r2SCAN50 run on Bi₃SbSe₂Te₄ (Pm), ε_biax = +1% in the (010) plane finished: theoretical direct gap E_g,dir = 2.289 eV
TASK run on C₈H₆Br₄ (P1̄) finished: theoretical direct gap E_g,dir = 3.914 eV
DD-r2SCANH run on Pb5GeO8 (P-1), +2% biaxial strain in the (001) plane finished: theoretical direct gap E_g,dir = 3.632 eV
HSE06+D3 run on Sn₄H₆Cl₁₀Ge₄ (P1̄) finished: theoretical direct gap E_g,dir = 3.671 eV
WC run on hafnium oxide (HfO₂) (P4₂/nmc), +1.6% [110] uniaxial strain finished: theoretical direct gap E_g,dir = 4.582 eV [expt.: unstrained HfO2 (phase not stated): smallest direct gap 5.9 eV]
DD-r2SCANH run on AsNO (I2₁2₁2₁) finished: theoretical direct gap E_g,dir = 5.986 eV
HSE06 run on magnesium tin lead selenide (MgSn₃PbSe₅) (Cm), +0.5% [001] uniaxial strain finished: theoretical direct gap E_g,dir = 0.817 eV
sX-LDA run on Pb₄SnSe₃Te₂ (I4mm), +2% biaxial strain in (001), no Poisson relaxation finished: theoretical direct gap E_g,dir = 0.630 eV
HSE06 run on calcium tantalum oxide (Ca₂Ta₂O₇) (Fd3̄m), -0.8% [111] uniaxial strain finished: theoretical direct gap E_g,dir = 3.760 eV, harmonic mean of the directional hole effective masses = 1.650 m0, strain energy E_s = 0.830 meV per atom, longitudinal stress in uniaxial tension (+) or compression (−) = -2.345 GPa
r²SCAN run on tantalum tungsten oxide (Ta₂WO₈) (P1), at the lattice parameters of V₂WO₈ finished: theoretical direct gap E_g,dir = 1.587 eV
evGW0@r2SCAN run on NaHS (Pmc2₁) finished: theoretical direct gap E_g,dir = 6.080 eV
HSE06+D3 run on C4H7BrClNS2 (Cc), at 2 GPa finished: theoretical direct gap E_g,dir = 3.601 eV
PBEsol run on PbPo (F4̄3m) (remark: doubtful: the gap is so narrow that the bands may be crossed or inverted) finished: theoretical direct gap E_g,dir = 0.836 eV
r²SCAN run on In₃Al₂P₃As₂ (R3m), ε_biax = -3.6% in the (0001) plane finished: theoretical direct gap E_g,dir = 0.963 eV
HSE06 run on calcium gallium oxide (CaGa₄O₇) (C2/c) finished: theoretical direct gap E_g,dir = 4.438 eV
r2SCAN+rVV10 run on copper tantalum fluoride (CuTaF₆) (C2/m) finished: theoretical direct gap E_g,dir = 1.145 eV
r²SCAN run on GaB4AsSb4 (Cm) (remark: doubtful: the gap is so narrow that the bands may be crossed or inverted) finished: theoretical direct gap E_g,dir = 0.335 eV
B3PW91 run on CaSnSb2O8 (C2/m), on the lattice of SrSnSb2O8 finished: theoretical direct gap E_g,dir = 3.350 eV
AK13 run on Ga₃Al₄P₆N (R3m) finished: theoretical direct gap E_g,dir = 0.521 eV
HSEsol run on InB₃N₂P₂ (Pmm2), ε_biax = +1.5% in the (010) plane finished: theoretical direct gap E_g,dir = 0.776 eV, median energy of optical transitions = 2.667 eV
TASK run on lithium vanadium oxide (Li₃VO₄) (I4/mmm), at the lattice parameters of Li₃NbO₄ finished: theoretical direct gap E_g,dir = 0.673 eV [expt.: unstrained Li3VO4 (Pmn21): optical gap 3.87 eV (single crystal, UV-visible transmission edge)]
HSE06 run on Cd₅ZnSSe₅ (P3m1), ε_biax = -2% in the (0001) plane finished: theoretical direct gap E_g,dir = 1.500 eV, harmonic mean of the directional hole effective masses = 0.340 m0, strain energy E_s = 6.664 meV per atom, average in-plane stress (tensile positive) = -1.787 GPa
optPBE-vdW run on C6H20Cl2N2O10 (C2/c), at 3 GPa finished: theoretical direct gap E_g,dir = 5.951 eV
TASK run on Sr₃SiO (Pnma), sheared by +6.75% between the [010] and [001] axes finished: theoretical direct gap E_g,dir = 1.119 eV [expt.: Sr3SiO (Pnma): optical gap 0.84 eV (from a Tauc plot for a direct gap, at room temperature, by diffuse reflectance, on a pressed powder)]